DFT results

* Al3 Pt2 (space group No. 139), in the Co2Al3 lattice: AM05+SOC average DOS within approximately ±0.2 eV of the Fermi level 0.210 states/eV per atom
* Co4 N1 (space group No. 221), +2.4% (001) biaxial strain: rVV10 average DOS within approximately ±0.2 eV of the Fermi level 1.353 states/eV per atom, electron spin polarization in an energy window around E_F -80.00 %, maximum site-projected spin moment 1.943 μB, strain energy 13.54 meV atom⁻¹, direction-averaged in-plane stress σ_ip (positive for tension) 8.553 GPa [experiment: Co4 N1 (Pm-3m): ordered moment = 1.48 μB (film, for Co, 300 K, XMCD)]
* Au3 Cu1 (space group No. 123): r2SCAN+SOC average DOS within approximately ±0.2 eV of the Fermi level 0.267 states/eV per atom
* Ag1 Ni1 P1 (space group No. 187): GAM (remark: doubtful: it relaxed to a cell whose proportions differ from the given one's by over 8%) average DOS within approximately ±0.2 eV of the Fermi level 0.680 states/eV per atom, average Fermi velocity 4.331 10⁵ m/s
* Ag1 Al2 Cu1 (space group No. 139), in the AgCuZn2 lattice: HISS average DOS within approximately ±0.2 eV of the Fermi level 0.289 states/eV per atom, average Fermi velocity 9.570 10⁵ m/s
* Cu1 O1 (space group No. 216): HISS average DOS within approximately ±0.2 eV of the Fermi level 0.811 states/eV per atom, average Fermi velocity 4.074 10⁵ m/s
* B2 Hf4 In1 P1 (space group No. 187): r2SCAN meta-GGA average DOS within approximately ±0.2 eV of the Fermi level 0.469 states/eV per atom
* Nb5 Ni1 (space group No. 123): AM05 average DOS within approximately ±0.2 eV of the Fermi level 1.185 states/eV per atom, polycrystalline shear modulus in the Voigt-Reuss-Hill approximation 36.65 GPa, aggregate Young's modulus Y (VRH) 103.4 GPa, elastic stiffness constant C11 249.5 GPa, elastic stiffness constant C12 190.6 GPa, elastic stiffness constant C13 143.2 GPa